formula; space group; case; expt.; method; result
BaZrO₃; Imma, #74; -; BaZrO3 (Pm-3m): electronic permittivity = 4; r2SCAN; optical dielectric constant calculated with r2SCAN 4.48
K₃Na₂In₄I₉; Immm, #71; Hᵢ; -; r2SCAN+rVV10, against HSE06's band edges; "ionization energy of the deepest defect level, measured from the nearer band edge 0.93 eV; donor ionization energy 1.14 eV; acceptor level position above Ev 0.93 eV; ΔE_form(H_i, q = +1) at the VBM 0.85 eV"
Fe₈Ga; R3̄, #148; (224̄3) facet; -; r2SCAN; surface formation energy 2.31 J/m2
Ni₅Sn₁₂; P4/mmm, #123; -; -; r2SCAN; cell volume per atom 21.2 Å3/atom
NbMo₂Ga₂B₄; Immm, #71; -; -; r2SCAN; "crystal density 7.99 g/cm³; decomposition energy ΔEd (compound minus competing phases) 21 meV atom⁻¹; energy of cohesion 5.83 eV/atom; total density of states (TDOS) at EF 0.23 per eV per atom"
LaCrSi₂; Cmcm, #63; (150) facet; -; r2SCAN; vacuum work function 3.66 eV
Ti5N4; I4/m; -; -; PBEsol; resistivity of a square wire of width 8 nm at 300 K 52.1 uOhm cm
Ni₂CuAl; P4/mmm, #123; -; -; r2SCAN; B0 186 GPa
BaAl₂O(BO₃)₂; Cmcm, #63; -; -; r2SCAN; formation energy -3.01 eV/atom
BaNb₃O₆; R32, #155; -; BaNb3O6 (R3m): volume = 13.19 Å³/atom (diffraction); r2SCAN; cell volume per atom 15.0 Å3/atom
Cu₂Ga₂SF₆; Fd3̄m, #227; -; -; r2SCAN; formation energy -2.02 eV/atom
Hf3Sn2B3; P-6m2; -; -; r2SCAN; "elastic shear modulus 112 GPa; Young's modulus of elasticity 270 GPa"